We ran DFT (LDA) on GaS (R-3m) (at 1 GPa) and found that its calculated bandgap energy is 1.4 eV. Measurements on GaS (3-layer polytype, R-3m) find a band gap of 2.55 eV (film, room-temperature photoluminescence).
When WGe2 (I4/mmm) (under biaxial strain of -1.2% in the (110) plane) is calculated with hybrid DFT (HSE06), the calculated bandgap energy is 0.0 eV.
When Hf8Ru3Pt (P4/mmm) is calculated with PBEsol+DMFT, the calculated bandgap energy is 0.0 eV.
When La7YO12 (Pm) (at a pressure of 3 GPa) is calculated with hybrid DFT (HSE06), the calculated bandgap energy is 3.7 eV.
We ran hybrid DFT (HSE06) on In3Al2P3Sb2 (Imm2) and found that its calculated bandgap energy is 1.2 eV.
We ran DFT (r2SCAN) on ZrMnIr (Imma) (+1.5% biaxial strain in (001), no Poisson relaxation) and found that its calculated bandgap energy is 0.0 eV.
We ran r2SCANh on Sc2LiAgS4 (Ima2) (on the lattice of Sc2LiAgSe4) and found that its calculated bandgap energy is 2.0 eV.
We ran HSE12 on RuNiAl2 (P4/mmm) and found that its calculated bandgap energy is 0.0 eV.
When B2 PtAl (Pm-3m) is calculated with vdW-DF2, the calculated bandgap energy is 0.0 eV. Experiment gives PtAl (cubic chiral B20 (FeSi type), P213) a band gap of 0 eV (metallic, no gap).
We ran hybrid DFT (HSE06) on Al3GaNPAs2 (Cm) and found that its calculated bandgap energy is 1.3 eV.
When PdInF6 (P-1) (uniaxial strain ∥ [100]: +2.4%) is calculated with PBEsol+DMFT, the calculated bandgap energy is 1.0 eV.
We ran PBEsol+DMFT on MnNiAg6 (I4/mmm) (at a pressure of 12 GPa) and found that its calculated bandgap energy is 0.0 eV.
When AlIn2GaP3Sb (Pm) (+1.6% biaxial strain in (001), no Poisson relaxation) is calculated with TASK, the calculated bandgap energy is 1.3 eV.
When BaSrPb4O6 (Amm2) is calculated with DSH, the calculated bandgap energy is 2.6 eV.
When β-PbO (Pbcm) is calculated with CAM-B3LYP, the calculated bandgap energy is 5.9 eV. In the lab, it shows a band gap of 2.8 eV (massicot (β), approximate value).
We ran hybrid DFT (HSE06) on LaCoPtSi2 (P4/nmm) (alternating spin-up and spin-down (100) planes) and found that its calculated bandgap energy is 0.0 eV.
When LiTaO3 (Pnma) is calculated with hybrid DFT (HSE06), the calculated bandgap energy is 4.2 eV. In the lab, LiTaO3 (R3c) shows a band gap of 4.7 eV.
When Sc3TiSn2N2 (P3m1) (under biaxial strain of -1.6% in the (0001) plane) is calculated with hybrid DFT (HSE06), the calculated bandgap energy is 0.0 eV.
When MgLaScO4 (Aem2) (constrained to the MgLaLuO4 lattice) is calculated with DFT (PBEsol), the calculated bandgap energy is 3.3 eV.
We ran r2SCANh on Tl2Rb2TeSe (C2/c) and found that its calculated bandgap energy is 1.0 eV.
We ran mBEEF on Ni3AuSn2 (P63/mmc) and found that its calculated bandgap energy is 0.0 eV.
We ran DFT (LDA) on Y2FeC (Immm) and found that its calculated bandgap energy is 0.0 eV.
When Bi2CuAgO4 (P-6m2) (constrained to the Y2CuAgO4 lattice) is calculated with EV93, the calculated bandgap energy is 0.7 eV.
We ran r2SCANh on CH3Cl3Sn (Pnma) (shear strain of +1.2% between the [001] and [010] directions) and found that its calculated bandgap energy is 5.0 eV.